DFT results

defect chalcopyrite CdGa2S4 [I-4]; DFT (PBEsol) (remark: doubtful); calculated energy gap: 2.18 eV [expt.: band gap = 3.44 eV (defect chalcopyrite, 298 K)]
zinc-blende CdSe [F-43m], -2% biaxial strain in the (110) plane; DFT (LDA); volume: 27.0 Å^3/atom [expt.: unstrained CdSe (P63mc): volume = 28.05 Å³/atom (diffraction)]
InGa<sub>4</sub>P<sub>3</sub>Sb<sub>2</sub> [R3m], +1.5% equibiaxial strain in (0001); DFT (PBEsol); volume: 25.0 Å^3/atom
zinc-blende SiGe [F-43m], +2.25% uniaxial strain parallel to [110]; hybrid DFT (HSE06) (remark: without LO-TO splitting); top zone-centre optical mode: 421 1/cm [expt.: Si0.5Ge0.5 (diamond-type random alloy, Fd-3m): highest zone-centre phonon = 490 cm⁻¹ (film, 300 K, Raman scattering)]
zinc-blende CoN; DFT (LDA); average DOS within approximately ±0.2 eV of the Fermi level: 0.691 states/eV per atom; mean Fermi velocity ⟨v<sub>F</sub>⟩: 5.129 10⁵ m/s
Cd3Hg5S6Se2 [P3m1]; DFT (PBEsol); bulk modulus B<sub>0</sub>: 58 GPa
Ge4 S1 Se1 Te2 [Pm, No. 6]; HLE17; CBM effective mass: 0.30 m0
β-TaNO [P2<sub>1</sub>/c]; HISS; calculated energy gap: 3.74 eV [expt.: band gap = 2.5 eV (approximate value)]
Hf2Mn [I4/mmm]; AM05; formation energy from the elements: -0.06 eV/atom
intermetallic Co<sub>2</sub>Pt [P-3m1]; r²SCAN+rVV10; volume: 12.4 Å^3/atom
magnesium scandium tantalum oxide Mg<sub>2</sub>ScTaO<sub>6</sub> [R3], -0.75% equibiaxial strain in (0001); DFT (r2SCAN) (remark: without LO-TO splitting); top zone-centre optical mode: 797 1/cm
Sc4As3S [Cmmm]; DFT (PBEsol); Θ<sub>D</sub> (elastic): 450.4 K
A15 V<sub>3</sub>Ge, -0.5% uniaxial strain parallel to [001]; PET-OMAD-S (machine-learned potential); minimum optical phonon frequency ω<sub>min</sub> at the Γ point (imaginary modes negative): 136.5 1/cm
tantalum palladium silicide TaPdSi [Pnma]; PET-OMAD-S (machine-learned potential); volume: 14.7 Å^3/atom
magnesium rhodium oxide MgRh<sub>2</sub>O<sub>6</sub> [P-31m]; WC; average DOS within approximately ±0.2 eV of the Fermi level: 0.881 states/eV per atom
LuInF4 [C2/c]; DFT (r2SCAN); average Lu-site bond length (6 nearest neighbors): 2.140 Å